Simulation summary

formula; symmetry; case; theory; remark; result; observed
tetragonal AlCu4Mg3; P4/mmm, #123; -; PET-OMat-S (machine-learned potential); -; "shear modulus (VRH average) 38.98 GPa; E_VRH 100.2 GPa; elastic stiffness constant C11 102.1 GPa; elastic stiffness constant C12 65.33 GPa; elastic stiffness constant C13 66.38 GPa; elastic stiffness constant C33 97.59 GPa"; -
orthorhombic MgSiAsP; I212121, #24; -; PET-OMAD-S (machine-learned potential); -; "polycrystalline transverse sound velocity 3.026 km/s; Debye characteristic temperature from elastic data 360.1 K"; -
monoclinic ordered Al0.25In0.75P0.75Sb0.25; Pm, #6; -; PET-OMat-S (machine-learned potential); -; enthalpy of formation -0.24 eV atom⁻¹; -
orthorhombic barium metaniobate; Pbam, #55; -; r²SCAN; -; enthalpy of formation -3.12 eV atom⁻¹; -
cubic Zn4MoTi; F-43m, #216; -; SevenNet-0 (machine-learned potential); -; bulk modulus B 130 GPa; -
monoclinic ScSbSe3; P21/m, #11; -; GGA-PBEsol; doubtful; static εr 40.2; -
Sr2YScAg4Zn2; C222; -; AM05; -; atomic volume 23.9 Å³/atom; -
tetragonal ordered Mg0.5Zn0.5Cu; P4/mmm, #123; -; TM; -; atomic volume 13.3 Å³/atom; -
B4N2AsP; Pm; -; GGA-PBEsol; -; "density of states within about 0.4 eV of the Fermi energy 0.046 states/eV per atom; shear modulus (VRH average) 174.3 GPa; E_VRH 411.5 GPa; highest zone-center phonon frequency of the computed cell 1012 cm^-1; Poisson's ratio (Hill) 0.180; HV (empirical estimate) 26.32 GPa"; -
cubic nickel monosilicide; Fm-3m, #225; -; LDA; -; atomic volume 12.6 Å³/atom; NiSi (Pnma): volume = 12.09 Å³/atom (diffraction)
Sc2AuIn; P4/mmm; at 1 GPa; HISS; -; density of states within about 0.2 eV of the Fermi energy 0.355 states/eV per atom; -
rhombohedral Ti3S3Se2Te; R3, #146; -; rVV10; -; "density of states within about 0.2 eV of the Fermi energy 0.353 states/eV per atom; shear modulus (VRH average) 21.76 GPa; E_VRH 54.27 GPa; elastic stiffness constant C11 106.3 GPa; elastic stiffness constant C12 25.77 GPa; elastic stiffness constant C13 12.69 GPa"; -